Simulation summary

SevenNet-l3i5 (machine-learned potential) run on tetragonal La2NBi [#129] finished: volume = 27.9 Å³ per atom
DFT (r2SCAN) run on rhombohedral LiNa4I5 [#166], -2% isotropic strain within the (11-20) plane finished: volume = 31.5 Å³ per atom
MEAM (force field) run on Cu3Au-type Pt3Ti, -1% strain applied along the [001] axis finished: volume = 15.3 Å³ per atom; vs experiment: unstrained Pt3Ti (Pm-3m): volume = 14.80 Å³/atom (diffraction)
rev-vdW-DF2 run on trigonal ZrHf2Se4Te2 [#164], +1.5% isotropic strain within the (0001) plane finished: volume = 27.3 Å³ per atom
DFT-LDA run on CaPd4O8 [R-3m], +1.5% biaxial strain in the (0001) plane finished: volume = 13.5 Å³ per atom
HSE06+D3 run on monoclinic C3H9ClGe [#11] finished: volume = 11.4 Å³ per atom
DFT (PBEsol) run on MnPd4Cu3Ni [Fmm2], at 6 GPa finished: volume = 12.5 Å³ per atom
DFT (PBEsol) run on MgRh4ZnGa2 [P4/mmm], P4/mmm order with 67% unlike pairs finished: volume = 13.5 Å³ per atom
DFT (PBEsol) run on SnCu3O4 [Amm2] finished: volume = 12.5 Å³ per atom
optPBE-vdW run on tetragonal In2WOF5 [#107], at p = 12 GPa finished: volume = 14.1 Å³ per atom
DFT (r2SCAN) run on tetragonal LiSc2Mg2 [#139], +2% isotropic strain within the (100) plane finished: volume = 22.8 Å³ per atom
PET-OMAD-S (machine-learned potential) run on orthorhombic MoV2Ge6 [#21] finished: volume = 14.4 Å³ per atom
hybrid DFT (HSE06) run on rhombohedral Co3NiGe3Si [#146], -1.6% isotropic strain within the (10-10) plane finished: volume = 11.4 Å³ per atom
DFT (r2SCAN) run on trigonal Mg2Hg2SSe3 [#156] finished: volume = 27.0 Å³ per atom
DFT (r2SCAN) run on theta-tantalum mononitride, -2.4% isotropic strain within the (10-10) plane finished: volume = 10.4 Å³ per atom; vs experiment: unstrained TaN (P-6m2): volume = 10.78 Å³/atom (diffraction)
vdW-DF2 run on tetragonal InMnTa2 [#123] finished: volume = 18.4 Å³ per atom
rev-vdW-DF2 run on tetragonal Nb2La2BaO9 [#139] finished: volume = 14.1 Å³ per atom
AM05 run on cubic AgPd2Cd [#225] finished: volume = 16.1 Å³ per atom
PET-OMAD-S (machine-learned potential) run on orthorhombic SnPb3SeTe2S [#25], +0.8% isotropic strain within the (001) plane finished: volume = 30.1 Å³ per atom
PET-MAD-S 1.6+D3(BJ) (machine-learned potential) run on LiIn2AsS2 [I-4m2] finished: volume = 24.1 Å³ per atom
hybrid DFT (HSE06) run on D022 Pt3V finished: volume = 14.9 Å³ per atom; vs experiment: volume = 14.36 Å³/atom (diffraction)
CHGNet 0.3.0 (machine-learned potential) run on B20 manganese silicide, -0.5% isotropic strain within the (110) plane finished: volume = 11.3 Å³ per atom; vs experiment: unstrained MnSi (P213): volume = 11.82 Å³/atom (diffraction)
hybrid DFT (HSE06) run on rhombohedral HgRb2Cs2Sb2 [#166] finished: volume = 53.6 Å³ per atom
DFT (r2SCAN) run on tetragonal PdIr4V5 [#123] finished: volume = 13.8 Å³ per atom
DFT (PBEsol) run on orthorhombic Hg2Zn3S4Te [#44], +0.8% isotropic strain within the (001) plane finished: volume = 23.3 Å³ per atom
DFT (r2SCAN) run on rhombohedral Ge7S2SeTe4 [#160] finished: volume = 25.2 Å³ per atom
DFT (PBEsol) run on hexagonal PbCuLa [#186] finished: volume = 24.4 Å³ per atom
DFT (PBEsol) run on CuAl2S3I [Cm], +3% uniaxial strain along [100] finished: volume = 22.1 Å³ per atom
DFT (PBEsol) run on Zr3Ru3Si2Ge [P-62m], P-62m order with 50% unlike pairs finished: volume = 15.9 Å³ per atom
hybrid DFT (HSE06) run on cubic AlIr2Nb [#225] finished: volume = 15.1 Å³ per atom
r2SCAN+D3(BJ) run on tetragonal Ca3Sr2Ba [#123], -1% isotropic strain within the (100) plane finished: volume = 49.9 Å³ per atom
DFT (r2SCAN) run on tetragonal Pt6MnCr [#123], -1% isotropic strain within the (110) plane finished: volume = 14.8 Å³ per atom